Simulation summary

| Crystal | Space group | System | Functional | Remark | Result | expt. |
|---|---|---|---|---|---|---|
| titanium(IV) oxide | P6222 | -3% biaxial strain in the (11-20) plane | DFT (PBEsol) | - | strain component in the direction normal to (11-20) 3.920 % | - |
| Ba2ZrTiO6 | Amm2 | +3.38% shear strain between [010] and [100] | rigid-ion Morse (force field) | doubtful | energy relative to the unstrained structure 5.016 meV/atom; τ 3.430 GPa | - |
| Pb2MgSe2Te | P-3m1 | - | DFT (PBE) | - | hole effective mass (harmonic mean over directions) 0.223 mₑ | - |
| TiGeSi2N4O2 | P1 | - | DFT-LDA | - | calculated lowest direct band-gap energy E_dir 2.622 eV | - |
| AlB2N2P | Imm2 | - | DFT (PBEsol) | - | length of lattice vector b 4.218 Å; cell parameter along the c axis 14.54 Å; density 2.277 g/cc; ⟨d_NN⟩ 1.601 Å | - |
| TiRu3O8 | C2/m | -3% uniaxial strain along [001], other dimensions held | DFT-LDA | - | D(E) averaged from about 0.4 eV below to about 0.4 eV above E_F 0.665 states/eV per atom; energy relative to the unstrained structure 9.555 meV/atom; axial stress under uniaxial loading (tensile positive) -9.437 GPa | - |
| half-Heusler TaFeSb | - | - | DFT (PBE) | - | density 11.28 g/cc; ⟨d_NN⟩ 2.578 Å; unit-cell parameter a 5.954 Å; mean bond length between the Ta site and its 4 nearest neighbours 2.578 Å | a = 5.938 Å (cubic half-Heusler, ceramic, powder XRD) |
| Sc2Pt8GaSb | R3m | on the lattice of Lu2Pt8GaSb | r2SCAN+rVV10 | - | calculated VBM–CBM gap 0.00 eV | - |
| Nb3MoSi8 | P2/m | - | optB88-vdW | - | D(E) averaged from about 0.4 eV below to about 0.4 eV above E_F 0.313 states/eV per atom | - |
| Cu3Al | P-3m1 | at 2 GPa | MACE-MPA-0 (machine-learned potential) | - | volume 12.6 Å³ per atom | - |
| Ga2AlN3 | P3m1 | at 9 GPa | HSE06@PBE | - | calculated lowest direct band-gap energy E_dir 4.027 eV | Ga2AlN3 (alloy, P63mc): band gap = 4.09 eV (film, photoluminescence peak) |
| bcc cobalt metal | - | - | DFT-LDA | - | net spin moment 1.68 μB/atom | saturation moment per atom = 1.41 μB (bcc) |